Calculated properties

Calculations on Cu2PdWSe4 (space group P-42m) with r²SCAN yield an atomic volume of 22.9 A^3/atom.

Calculations on Cs2PdICl5 (space group I4mm) with r2SCAN+rVV10 yield an atomic volume of 30.5 A^3/atom.

With r²SCAN, we obtain for Sc5Sn3 (space group No. 193) an atomic volume of 23.4 A^3/atom. Experiment gives Sc5Sn3 (P63/mcm) a volume of 22.85 Å³/atom (diffraction).

Calculations on KH2PO4 (space group No. 108) with r2SCAN+rVV10 yield an atomic volume of 12.5 A^3/atom. Measurements on KH2PO4 (Fdd2) find a volume of 11.85 Å³/atom (diffraction).

Calculations on Na5Bi4Te (space group No. 47) with optB86b-vdW yield an atomic volume of 30.3 A^3/atom.

Calculations on Cd2ZnTeO6 (space group No. 142) with r2SCAN+rVV10 yield an atomic volume of 12.5 A^3/atom.

With r²SCAN, we obtain for LuTi2Ga4 (space group No. 139) an atomic volume of 17.3 A^3/atom.

With LDA, we obtain for BeAlB2 (space group No. 63) an atomic volume of 8.0 A^3/atom.

Calculations on Sc2SCl2 (space group No. 164) with r2SCAN+rVV10 yield an atomic volume of 20.6 A^3/atom.

Calculations on Mg5GeSb2 (space group No. 166) with r2SCAN+rVV10 yield an atomic volume of 24.2 A^3/atom.

Calculations on BaGeP2S6 (space group Pc) with r2SCAN+rVV10 yield an atomic volume of 24.5 A^3/atom.

With r²SCAN, we obtain for TiCo2Be (space group No. 225) an atomic volume of 10.6 A^3/atom.

With r²SCAN, we obtain for Tl2AgCuS2 (space group Pccm) an atomic volume of 22.6 A^3/atom.

Calculations on Hg2Ge2O5 (space group No. 5) with HSE06 yield an atomic volume of 19.1 A^3/atom.

Calculations on CaGaGe (space group No. 194) with PBEsol yield an atomic volume of 21.5 A^3/atom. In experiments on CaGaGe (P63/mmc), the volume is 22.31 Å³/atom (diffraction).

Calculations on Zr2ONI2 (space group No. 25) with rev-vdW-DF2 yield an atomic volume of 24.2 A^3/atom.

Calculations on Li2MgF4 (space group No. 12) with rev-vdW-DF2 yield an atomic volume of 11.3 A^3/atom.

Calculations on Cs2AgGeBr4Cl2 (space group No. 123) with r2SCAN+rVV10 yield an atomic volume of 30.1 A^3/atom.

Calculations on vacancy-ordered double perovskite Rb2SnBr6 (space group No. 225) with r2SCAN+rVV10 yield an atomic volume of 33.0 A^3/atom.

Calculations on Ar3Hg (space group No. 194) with r2SCAN+D3 yield an atomic volume of 52.0 A^3/atom.

With PBEsol, we obtain for ScCdP8 (space group No. 2) an atomic volume of 19.4 A^3/atom.

Calculations on AgMgAlCl6 (space group P312) with r2SCAN+rVV10 yield an atomic volume of 22.6 A^3/atom.

With HSE06+D3, we obtain for TlVO3 (space group Pbcm) an atomic volume of 17.2 A^3/atom.

With r²SCAN, we obtain for CsOH (space group Pnma) an atomic volume of 18.6 A^3/atom.

With r²SCAN, we obtain for Li3PbSn2 (space group P4/mmm) an atomic volume of 21.4 A^3/atom.

Calculations on RbClF4 (space group No. 83) with r²SCAN yield an atomic volume of 19.6 A^3/atom.

With r²SCAN, we obtain for FeB-type HfSi an atomic volume of 16.9 A^3/atom. When HfSi (Pnma) is measured, the volume is 16.97 Å³/atom (diffraction).

Calculations on Cs2K4Au3S2 (space group No. 71) with LDA yield an atomic volume of 30.6 A^3/atom.

Calculations on ReAuP4 (space group No. 12) with r²SCAN yield an atomic volume of 17.1 A^3/atom.

With r2SCAN+rVV10, we obtain for AuTl2Br (space group No. 140) an atomic volume of 27.5 A^3/atom.

Calculations on 6R-PbI2 (space group R-3m) with r2SCAN+rVV10 yield an atomic volume of 42.6 A^3/atom. As measured, PbI2 (R-3m) has a volume of 41.84 Å³/atom (diffraction).

With PBEsol, we obtain for KNiP (space group No. 139) an atomic volume of 22.5 A^3/atom.